First-principles data

cristobalite-type BAsO₄, +1.5% isotropic strain within the (001) plane / DFT (PBEsol) / bulk modulus: 50 GPa; vs experiment: BAsO4 (I-4): bulk modulus 49 GPa (powder, high-pressure X-ray diffraction)
trigonal Mo1 Nb1 Ta1 (P3m1, no. 156) / optB88-vdW (remark: doubtful) / mean Fermi velocity: 4.884 10⁵ m/s
CsCl-type LaCd (Pm3̄m, no. 221) / DFT (LDA) / volume: 27.7 Å³/atom; vs experiment: volume 29.66 Å³/atom (diffraction)
L12 YPt₃ / PET-MAD-S 1.6 (machine-learned potential) / shear modulus (Hill average): 68.93 GPa / Young's modulus (Hill average): 180.0 GPa / elastic constant C11: 231.4 GPa / elastic constant C12: 116.3 GPa / elastic constant C44: 77.76 GPa / Poisson's ratio (Hill average): 0.306
fluorite CdF2 (Fm-3m), on the lattice of CaF2 / GW (G0W0@PBEsol) / calculated smallest direct gap: 6.080 eV; vs experiment: unstrained CdF2 (Fm-3m): smallest direct gap 8.7 eV
rhombohedral Ca2 N1 (R3̄m, no. 166), under 3 GPa / DFT (PBE) / density of states within about 0.2 eV of the Fermi level: 0.308 states/eV per atom / mean Fermi velocity: 4.495 10⁵ m/s / Drude plasma energy (mean over directions): 2.750 eV / Drude plasma energy (in the basal plane): 3.276 eV / Drude plasma energy (along c): 1.109 eV / resistivity times mean free path, ρλ (mean over directions): 29.73 10⁻¹⁶ Ω m²; vs experiment: Ca2 N1 (R-3m) at ambient pressure: plasma energy 2.78 eV (Drude-Lorentz fit to reflectivity)
zincblende GaSb / DFT (PBEsol) / lattice constant a: 6.111 Å / density: 5.572 g/cm³ / mean distance to the nearest neighbour: 2.646 Å / shortest distance from Sb to its first shell of neighbours: 2.646 Å / longest distance from Sb to its first shell of neighbours: 2.646 Å; vs experiment: a = 6.12 Å (zincblende, 293 K), density 5.6137 g/cm³ (single crystal, 298 K)
CuAu-ordered Ga₂PAs, +0.75% isotropic strain within the (001) plane / PBE0@PBE / calculated band gap: 2.47 eV; vs experiment: unstrained GaP0.5As0.5 (alloy, F-43m): band gap 2.05 eV
cubic As3 Ga4 P1 (P4̄3m, no. 215) / PET-OMAD-S (machine-learned potential) / bulk modulus: 67 GPa
antifluorite Mg₂Sn / DFT (PBEsol) (remark: doubtful) / density of states within about 0.2 eV of the Fermi level: 0.080 states/eV per atom
trigonal Al2 Ga1 Sb3 (P3m1, no. 156) / PBE+D3 / volume: 29.5 Å³/atom
Pb2SnSSe2 (I4mm) / LAK / hole mass (harmonic mean over directions): 0.178 m_e
trigonal N2 Si1 Zn1 (P3m1, no. 156), -1% isotropic strain within the (101̄0) plane / PBE+D3(BJ) / hole mass (harmonic mean over directions): 0.705 m_e / energy relative to the unstrained cell: 2.426 meV/atom / mean in-plane stress, positive in tension: -3.851 GPa
alpha-Al / MEAM (force field) / volume: 16.5 Å³/atom; vs experiment: volume 16.41 Å³/atom (diffraction)
Ti3AlC (Pm-3m) / DFT (LDA) / formation energy: -0.66 eV/atom
NaCl-type ScP / DFT (PBEsol) / lattice constant a: 5.254 Å / density: 3.478 g/cm³ / mean distance to the nearest neighbour: 2.627 Å / mean distance from Sc to its 6 nearest neighbours: 2.627 Å; vs experiment: a = 5.309 Å (NaCl type, 298 K), density 3.28 g/cm³ (X-ray)